Simulation summary

formula, space group, case, theory, remark, result, observed
ordered Mg0.4Cd0.4Hg0.2Se0.2Te0.8, Cm, -1% isotropic strain within the (010) plane, SCAN+rVV10, -, calculated smallest direct gap 1.112 eV, -
Rb2LuSbTe4, P2/m, -, HSE, -, calculated smallest direct gap 1.748 eV, -
Y2Ge2O7, C2/m, +2% isotropic strain within the (001) plane, HSE, -, "calculated smallest direct gap 5.779 eV; energy relative to the unstrained cell 6.356 meV/atom; mean in-plane stress, positive in tension 3.575 GPa", -
Rb2AuBr, Cmcm, -, CAM-B3LYP, -, calculated smallest direct gap 3.800 eV, -
TiSi2C3, Pmm2, in the unit cell of ZrSi2C3, HSE, -, calculated smallest direct gap 2.330 eV, -
CaAs2S4, R-3m, -, PBEsol+D3, -, calculated smallest direct gap 0.710 eV, -
ScGaO3, R-3c, -, HSE, -, calculated smallest direct gap 5.670 eV; hole mass (harmonic mean over directions) 1.111 m_e, -
zinc blende BP, F-43m, -, DFT-LDA, -, calculated smallest direct gap 3.427 eV, "BP (F-43m): smallest direct gap 4.25 eV (film, photo- and electroreflectance)"
KAuCdS2, P2/c, -, LDA (VWN), -, calculated smallest direct gap 2.243 eV, -
BiSbSeTe2, R-3m, -, HISS+SOC, doubtful: the gap is so narrow that the bands may be crossed or inverted, calculated smallest direct gap 0.105 eV, -
H2CdO2, Cm, +3% biaxial strain in the (001) plane, BEEF-vdW, -, calculated smallest direct gap 1.964 eV, -
ordered GeS1.5Se0.5, Pm, -, DSH, -, calculated smallest direct gap 1.256 eV, -